Crystal & Symmetry & Case & measured & Theory & Remark & Result \\
\hline
AgPdPb8 & C222 & - & - & PET-OMAD-S (machine-learned potential) & - & highest zone-centre vibration of the computed cell 128.5 cm⁻¹ \\
RaS2 & C2/c & As substituting for S, 1 in 16 & - & PBEsol & - & theoretical gap between filled and empty levels 0.144 eV \\
SnGe2 & I41/amd & (001) surface, 4.5 Å film, hydrogen-capped & - & r2SCAN+D3(BJ)+SOC & doubtful: it includes the strain energy of another functional's geometry & surface energy relative to the bulk and H2 molecules 0.538 J/m² \\
B1 InAs(110) slab & - & 8.0 Å film & InAs (F-43m): work function 4.9 eV (single crystal, (110) face, cleaved facet) & v2-sregTM & - & work function 4.82 eV \\
Ti$_6$O & Cmmm, #65 & - & Ti6O (P-31m): volume 15.43 Å³/atom (diffraction) & PBEsol & - & volume 14.5 Å³/atom \\
InGa$_3$P$_2$As$_2$ & R3m, #160 & neutral As interstitial ($\mathrm{As_{i}}$), 48-atom cell, from the pure elements & - & PBEsol & - & formation energy 2.75 eV \\
Ga$_2$Al$_2$P$_3$As & P3m1, #156 & neutral vacant Al site (VAl) (next to 4 P), 32-atom cell, from the pure elements & - & PBEsol & - & formation energy 4.63 eV \\
Li$_4$CuNBr$_2$(100) slab & Immm, #71 & 5.5 Å film & - & WC & - & work function 3.34 eV \\
K$_4$H$_3$F & Pm$\bar{3}$m, #221 & neutral vacant F site (VF), 32-atom cell, from the pure elements & - & SevenNet-l3i5 (machine-learned potential) & - & formation energy 5.27 eV \\
BeCu2Cl4 & I-42m & - & - & PBEsol+U & - & volume 19.6 Å³/atom \\
orthorhombic perovskite NaFeF$_3$(100) slab & - & 11.3 Å film & - & r2SCAN & - & net magnetic moment 0.80 μB/atom \\
Sr$_2$Zn$_3$(110) slab & Cmce, #64 & 7.4 Å film & - & LDA & - & density of states within about 0.2 eV of the Fermi level 0.732 states/eV per atom \\
Ru$_5$Rh & - & (100)-oriented film, about 12 Å thick ({10-11} on the underlying hexagonal axes) & - & r2SCAN & - & theoretical band gap 0.00 eV \\
MgCd2HgTe4 & I-4 & - & - & HSE06 & - & theoretical band gap 1.49 eV \\
Ag2In2GeO6 & C2/m & - & - & r2SCAN+D3(BJ)-ATM & - & volume 14.4 Å³/atom \\
SnGeSeTe & P3m1 & neutral Te vacancy (site 1 of 3), 48-atom cell, from the pure elements & - & LDA & - & formation energy 2.12 eV \\
Hf$_6$PtSe$_2$(10$\bar{1}$0) slab & P$\bar{6}$2m, #189 & 19.2 Å film & - & HSE06 & doubtful: it includes the strain energy of another functional's geometry & surface energy 1.20 J/m2 \\
BeCdSe$_2$(010) slab & Pmc2$_1$, #26 & 20.9 Å film & - & r2SCAN+D3(BJ) & - & ionization energy 5.66 eV \\
CuInTeS & P1 & - & - & r2SCAN & - & shear modulus (Hill average) 22.98 GPa; Young's modulus (Hill average) 60.87 GPa; highest zone-centre vibration of the computed cell 317.9 cm⁻¹; Poisson's ratio (Hill average) 0.325; longitudinal speed of sound in a polycrystal 4.007 km/s; transverse speed of sound in a polycrystal 2.042 km/s \\
SiSn & P-3m1 & - & - & r2SCAN & - & volume 27.1 Å³/atom \\
AuCu4 & Immm & (010) surface, 7.1 Å film & - & r2SCAN+D4 & - & density of states within about 0.2 eV of the Fermi level 0.297 states/eV per atom \\
In$_4$Ga$_3$N$_7$ & R3m, #160 & neutral interstitial Cu ($\mathrm{Cu_{i}}$), 42-atom cell & - & HSE06 & - & theoretical widest gap near the Fermi level 0.545 eV; theoretical gap between filled and empty levels 0.000 eV \\
HfAuAl(11$\bar{2}$0) slab & P$\bar{6}$m2, #187 & 11.0 Å film & - & PBEsol & - & work function 4.57 eV \\
cubic Laves phase NbCo$_2$ & - & Zr-on-Co substitution (ZrCo), 6.25% Zr & - & r2SCAN+SOC & - & density of states within about 0.4 eV of the Fermi level 1.374 states/eV per atom \\
Rb$_2$TlAs & Amm2, #38 & - & - & r2SCAN & - & theoretical band gap 0.44 eV \\
ordered GaP$_{0.75}$Sb$_{0.25}$ & I$\bar{4}$2m, #121 & neutral vacant Sb site (VSb), 32-atom cell & - & r2SCAN & - & mean outward shift of the defect site's first shell of neighbours -0.184 Å; largest shift of a host atom 0.194 Å \\
Zr4BN2 & P21/m & As substituting for N, 1 in 8 & - & r2SCAN & - & lattice constant a 3.372 Å; lattice constant b 11.40 Å; lattice constant c 5.686 Å; mean distance from the doped site to its 6 nearest neighbours 2.541 Å; change in volume per atom 4.656 % \\
hP12-WB2 & P63/mmc & V substituting for W, 1 in 16 & - & r2SCAN & - & substitution energy -1.38 eV \\
cerium palladium silicide CePd2Si2 & - & (100)-cut slab, approximately 8 Å thick, with Ca on the outermost Ce sites & - & PBEsol & - & net magnetic moment 0.02 μB/atom \\
β-W-type Nb$_3$In & - & Re-on-Nb substitution (ReNb), 1 in 24 & - & r2SCAN & - & substitution energy 0.15 eV \\
RbScTe$_2$ & R3m, #160 & Se-on-Te substitution (SeTe) (site 2 of 2), 1 in 14 & - & r2SCAN & - & substitution energy -0.60 eV \\
W4SnS10 & Cm & sheet, 2 layers & - & GAM & doubtful: the gap is so narrow that the bands may be crossed or inverted & theoretical smallest direct gap 0.149 eV \\